Simulation summary

rev-vdW-DF2 run on spessartine (Mn₃Al₂Si₃O₁₂) finished: bulk modulus = 166 GPa [measured: bulk modulus 178.8 GPa (Brillouin scattering)]
r2SCAN, Reuss's bound, as under hydrostatic pressure run on body-centered orthorhombic BeH₂ finished: bulk modulus = 26 GPa
GGA-PBEsol run on LaNiO₂ (P4/mmm) finished: bulk modulus = 166 GPa
optB88-vdW run on NaCl finished: bulk modulus = 27 GPa [measured: bulk modulus 24 GPa (NaCl structure, 298 K, adiabatic)]
PBEsol, Reuss's bound at 300 K, on the crystal relaxed again in that run on hexagonal HoMnO₃ (P6₃cm) finished: bulk modulus = 160 GPa
revPBE+D3 run on α-Sr3(PO4)2 (R-3m) finished: bulk modulus = 88 GPa [measured: bulk modulus 89.5 GPa (powder, room-temperature synchrotron XRD in multianvil press to 20 GPa)]
AFQMC, under hydrostatic pressure run on Be₄Si₂O₇(OH)₂ (Cmc2₁), geometry: r2SCAN (remark: in a supercell of 34 atoms, carried to the infinite crystal by the RPA) finished: bulk modulus = 73 GPa [measured: bulk modulus 70 GPa (bertrandite, single crystal, isothermal, static compression)]
HSEsol run on hexagonal ReB₂ finished: bulk modulus = 380 GPa [measured: bulk modulus 334 GPa]
B3LYP run on cubic AlP finished: bulk modulus = 84 GPa [measured: bulk modulus 95 GPa]
vdW-DF2 run on half-Heusler ZrNiSn (F-43m) finished: bulk modulus = 102 GPa
GGA-PBE run on BaMn₂P₂ (I4/mmm) finished: bulk modulus = 54 GPa
rev-vdW-DF2 run on mullite-type Bi₂Ga₄O₉ finished: bulk modulus = 92 GPa [measured: bulk modulus 102 GPa (synchrotron powder XRD in diamond anvil cell)]
GGA-PBEsol run on D03 Fe₃Ga (Fm-3m) finished: bulk modulus = 206 GPa
HSEsol, Reuss's bound, as under hydrostatic pressure run on TiOCl (Pmmn) finished: bulk modulus = 4 GPa [measured: bulk modulus 31 GPa (orthorhombic layered oxyhalide, ambient-pressure phase, 300 K, synchrotron x-ray powder diffraction)]
AM05 run on Ti₂SnC MAX phase finished: bulk modulus = 149 GPa [measured: bulk modulus 152 GPa (211 MAX phase, hexagonal, powder, 300 K, high-pressure synchrotron XRD in DAC)]
GGA-PBEsol run on GaV4S8 (F-43m) finished: bulk modulus = 90 GPa [measured: bulk modulus 116.3 GPa (single crystal, 295 K, single-crystal synchrotron X-ray diffraction in a diamond anvil cell)]
r²SCAN run on CaO finished: bulk modulus = 117 GPa [measured: bulk modulus 114 GPa]
r²SCAN run on antifluorite Be2B (Fm-3m) finished: bulk modulus = 148 GPa [measured: bulk modulus 124 GPa (298 K, adiabatic)]
optB86b-vdW run on rock-salt YbSe (Fm-3m) finished: bulk modulus = 58 GPa [measured: bulk modulus 61 GPa]
r2SCAN+rVV10 run on Ca₂Fe₂O₅ (Pnma) finished: bulk modulus = 141 GPa
r²SCAN run on hcp Zn (P63/mmc) finished: bulk modulus = 80 GPa [measured: bulk modulus 63 GPa (hcp, 300 K, synchrotron XRD in diamond-anvil cell)]
DFT-LDA run on YLF (LiYF₄) finished: bulk modulus = 97 GPa [measured: bulk modulus 81 GPa]
MS2 run on spinel ZnCr₂S₄ finished: bulk modulus = 98 GPa [measured: bulk modulus 96 GPa (300 K, synchrotron powder XRD in a diamond anvil cell with helium)]
vdW-DF3-opt2 run on Zr3Al (Pm-3m) finished: bulk modulus = 104 GPa